Calculated properties

orthorhombic Ca₂Fe₅B₄ (space group Fmmm, No. 69) | PBE | total magnetic moment per atom 0.52 μB/atom
bcc elemental iron (space group Im-3m, No. 229) | PBE | total magnetic moment per atom 2.19 μB/atom; vs measured: saturation moment per atom = 2.22 μB (magnetization)
tetragonal SnGeO₂ (space group P4mm, No. 99) | PBE (remark: doubtful: it includes the strain energy of another functional's geometry) | ΔHf -1.09 eV atom⁻¹
orthorhombic CrTi₂HfN₄ (space group Pmmm, No. 47), -2% biaxial strain parallel to (001) | rVV10 | total magnetic moment per atom 0.20 μB/atom
rhombohedral InGa₃O₆ (space group R-3, No. 148), ordering with R-3 symmetry, 12% of pairs unlike | PBEsol | atomic volume 10.5 A^3/atom
SrCaZr2O6 (space group I-42m) | PBEsol | unit-cell edge length a 5.677 Å | length of lattice vector c 8.288 Å | density 5.050 g/cm3 | ⟨dNN⟩ 2.169 Å | minimum first-shell distance around O 2.072 Å | longest O–neighbour distance in the first coordination sphere 2.087 Å
orthorhombic NbW₆ (space group Fmmm, No. 69), uniaxial strain ∥ [100]: -2% | PBEsol | longest W–neighbour distance in the first coordination sphere 3.233 Å | mean ε_trans 0.550 %
monoclinic HfZrSe₂Te₂ (space group Pm, No. 6), ε = +2% along [010], all other strain components zero | PBE+D3(BJ) | ⟨dNN⟩ 2.737 Å | minimum first-shell distance around Zr 2.679 Å | longest Zr–neighbour distance in the first coordination sphere 2.912 Å
monoclinic B₂NP (space group C2/m, No. 12), at 0.5 GPa | PBE+D3(BJ) | atomic volume 11.8 A^3/atom
PbSiC2 (space group P3m1), -3% biaxial strain in the (0001) plane | PET-OMat-S (machine-learned potential) | atomic volume 13.7 A^3/atom
monoclinic MgSnO₂ (space group P2₁/m, No. 11) | r2SCAN0 | calculated E_gap 3.49 eV
Cs4SnS4 (space group P-43m), +0.75% uniaxial strain along [110] | HSE06@PBE | calculated E_gap 3.19 eV